CaNiCu4 in P-6m2
functional: DFT (r2SCAN)
ρph(300 K) in the ab plane: 7.473 μΩ·cm
c-axis electron-phonon resistivity at room temperature: 6.928 μΩ·cm
electron-phonon coupling constant λ: 0.154
mean free path of electrons at room temperature: 19.92 nm

Ba3Sc2ZrS9 in P-3m1
functional: MS-PBEl
DOS within ~0.4 eV of EF: 0.560 states/eV per atom

Cd2Ge2BiAs3 in C2
functional: r2SCAN+rVV10
average volume per atom: 27 Å^3/atom

LaHTeSe in Pm
functional: rev-vdW-DF2
average volume per atom: 27 Å^3/atom

Al2Y in I4/mmm
functional: optB88-vdW
DOS within ~0.2 eV of EF: 0.765 states/eV per atom

Ge4C in C2/m
functional: rev-vdW-DF2
DOS within ~0.2 eV of EF: 0.069 states/eV per atom

In3Al2N2P3 in R3m, under uniaxial strain of -1.2% in the [1-100] direction
functional: r2SCAN+D4
strain energy Es: 0.893 meV atom⁻¹
uniaxial stress (+ tensile, − compressive): -1.371 GPa

Sr2IrCu in R3m
functional: DFT (PBEsol)
lowest optical phonon frequency at Γ (imaginary shown as negative): 82.76 1/cm

GeF4 (germanium(IV) fluoride) in I-43m
functional: HSE06+D3
remark: without LO-TO splitting
ω_max(Γ): 758 1/cm

ordered Hg0.25Zn0.75S in P-4m2
functional: DFT (LDA)
average volume per atom: 20 Å^3/atom

Nb4W in I4/m, +1.5% biaxial strain parallel to (001)
functional: MACE-MPA-0 (machine-learned potential)
strain energy Es: 4.558 meV atom⁻¹
⟨σ∥⟩ (tension positive): 2.834 GPa

RbNaCdTe2 in I-4m2
functional: TPSS
formation energy from the elements: -0.8 eV per atom

BaSr3SbBr5 in Imm2
functional: DFT (r2SCAN)
static dielectric constant ε0: 8

chalcopyrite CuBS2, under uniaxial strain of -1% in the [110] direction
functional: DFT (LDA)
calculated direct gap Eg,dir: 1.668 eV
expt.: CuBS2 (I-42d): optical gap = 3.61 eV (at an unstated temperature, by diffuse reflectance, on a powder)

ordered MgTe0.75Se0.25 in Pm-3m
functional: DFT (r2SCAN)
average volume per atom: 25 Å^3/atom

CaS (calcium sulphide) in P6_3/mmc, under uniaxial strain of -0.5% in the [11-20] direction
functional: BEEF-vdW
average volume per atom: 24 Å^3/atom
expt.: unstrained CaS (Fm-3m): volume = 23.03 Å³/atom (diffraction)

ordered Cd0.8Hg0.2Se in R3m, external pressure of 8 GPa
functional: DFT (r2SCAN)
calculated direct gap Eg,dir: 0.704 eV

ZrPtSSe3 in P3m1
functional: HSE06+D3(BJ)
calculated energy band gap: 0.6 eV

Na4Cu2PSb in Amm2
functional: DFT (LDA)
calculated direct gap Eg,dir: 0.625 eV

Cu2HgSnSe2Te2 in Fmm2, under uniaxial strain of +1% in the [010] direction
functional: optB86b-vdW
calculated energy band gap: 0.0 eV

TaBiO5 in P4/n
functional: optB88-vdW
average electron effective mass: 0.50 mₑ

Ba2ZnTe2F2 in P-4m2, +2.25% shear strain between [001] and [100]
functional: hybrid DFT (HSE06)
calculated energy band gap: 2.4 eV

cubic BZO in Pm-3m, under uniaxial strain of +1% in the [001] direction
functional: hybrid DFT (HSE06)
calculated energy band gap: 4.6 eV
expt.: unstrained BaZrO3 (cubic perovskite, Pm-3m): band gap = 5.3 eV

Ca4MgTe4S in Immm
functional: hybrid DFT (HSE06)
remark: doubtful: the cell and its end members may not have kept one structure
energy of mixing ΔE_mix (reference states: Ca4MgS5 and Ca4MgTe5, both in space group Immm): 33.00 meV atom⁻¹

SrMn2F6 in P-31m
functional: DFT (PBEsol)
modulus of rigidity (Hill average): 21.89 GPa
Young's modulus E in the Hill approximation: 59.12 GPa
elastic stiffness coefficient c11: 100.5 GPa
elastic stiffness coefficient c12: 60.09 GPa
elastic stiffness coefficient c13: 54.57 GPa
elastic stiffness coefficient c33: 69.80 GPa

ordered AlP0.6As0.4 in Cm
functional: DFT (PBEsol)
lowest optical phonon frequency at Γ (imaginary shown as negative): 85.07 1/cm

Li2PtO3 (lithium platinate) in C2/m, under uniaxial strain of +0.75% in the [100] direction
functional: PET-OMAD-S (machine-learned potential)
average volume per atom: 9 Å^3/atom

Na4AlInI6 in C2/m
functional: DFT (LDA)
hole effective mass (harmonic mean over directions): 0.413 mₑ
energy of mixing ΔE_mix (reference states: Na2AlI3 and Na2InI3, both in space group Immm): 0.442 meV atom⁻¹

Ru2Al in P-3m1, using the Cu2Al cell parameters
functional: DFT (PBEsol)
mean NN distance: 2.508 Å
avg. NN distance at the Ru site (14 neighbors): 2.683 Å

In3Al2P2As3 in R3m
functional: HISS
calculated energy band gap: 1.9 eV

Rb2NbSeBr5 in I4mm
functional: PET-MAD-S 1.6 (machine-learned potential)
average volume per atom: 33 Å^3/atom

MoTi3C4 in I4/mmm
functional: PET-MAD-S 1.6 (machine-learned potential)
remark: without LO-TO splitting
ω_max(Γ): 614 1/cm